Computed values

r2SCAN meta-GGA gives Li2GaBO4 (space group I-4, no. 82) (remark: without LO-TO splitting) a highest-frequency Γ mode without LO–TO splitting of 869 cm^-1. EAM (force field) predicts that MgPd3Ag2 (space group P-3m1, no. 164) (remark: without LO-TO splitting) has a highest-frequency Γ mode without LO–TO splitting of 334 cm^-1. r2SCAN meta-GGA predicts that TiMnRhGe (space group F-43m, no. 216) (-0.8% equibiaxial strain in (001)) (remark: without LO-TO splitting) has a highest-frequency Γ mode without LO–TO splitting of 275 cm^-1. r2SCAN meta-GGA gives marcasite-type NiSb2 (remark: without LO-TO splitting) a highest-frequency Γ mode without LO–TO splitting of 239 cm^-1. PET-OMat-S (machine-learned potential) predicts that Rb2PBr5 (space group I4mm) (remark: without LO-TO splitting) has a highest-frequency Γ mode without LO–TO splitting of 365 cm^-1. DFT (PBEsol) gives Hf2CuNi (space group Amm2) (remark: without LO-TO splitting) a highest-frequency Γ mode without LO–TO splitting of 222 cm^-1. rVV10 gives AlSiTe3 (space group P-31m, no. 162) (remark: without LO-TO splitting) a highest-frequency Γ mode without LO–TO splitting of 476 cm^-1. DFT (PBEsol) predicts that In3Ga2AlAs6 (space group C222, no. 21) (remark: without LO-TO splitting) has a highest-frequency Γ mode without LO–TO splitting of 338 cm^-1. DFT (PBEsol) predicts that half-Heusler LiZnP (-3% equibiaxial strain in (111)) (remark: without LO-TO splitting) has a highest-frequency Γ mode without LO–TO splitting of 414 cm^-1. Measurements on unstrained LiZnP (F-43m) find a highest zone-centre phonon of 363 cm⁻¹ (Raman scattering). rVV10 gives SiBr3 (space group R-3, no. 148) (pressure: 4 GPa) (remark: without LO-TO splitting) a highest-frequency Γ mode without LO–TO splitting of 561 cm^-1. DFT (PBEsol) predicts that Sc2IrGa (space group Fm-3m, no. 225) (remark: without LO-TO splitting) has a highest-frequency Γ mode without LO–TO splitting of 253 cm^-1. DFT (PBEsol) predicts that ZrZn5 (space group Cmmm, no. 65) (remark: without LO-TO splitting) has a highest-frequency Γ mode without LO–TO splitting of 231 cm^-1. HSE06 hybrid DFT gives Hf2TiN (space group P6_3/mmc, no. 194) (remark: without LO-TO splitting) a highest-frequency Γ mode without LO–TO splitting of 510 cm^-1. DFT (PBEsol) gives MgCd4O5 (space group I-4, no. 82) (uniaxial strain ∥ [001]: -0.75%) (remark: without LO-TO splitting) a highest-frequency Γ mode without LO–TO splitting of 506 cm^-1. rVV10 predicts that BeSe (space group P4/nmm, no. 129) (uniaxial strain ∥ [100]: +0.5%) (remark: without LO-TO splitting) has a highest-frequency Γ mode without LO–TO splitting of 588 cm^-1. In the lab, BeSe (F-43m) shows a highest zone-centre phonon of 501 cm⁻¹ (film, Raman scattering). HSE06 hybrid DFT gives CdHgZn2Se4 (space group P3m1, no. 156) (pressure: 2 GPa) (remark: without LO-TO splitting) a highest-frequency Γ mode without LO–TO splitting of 235 cm^-1.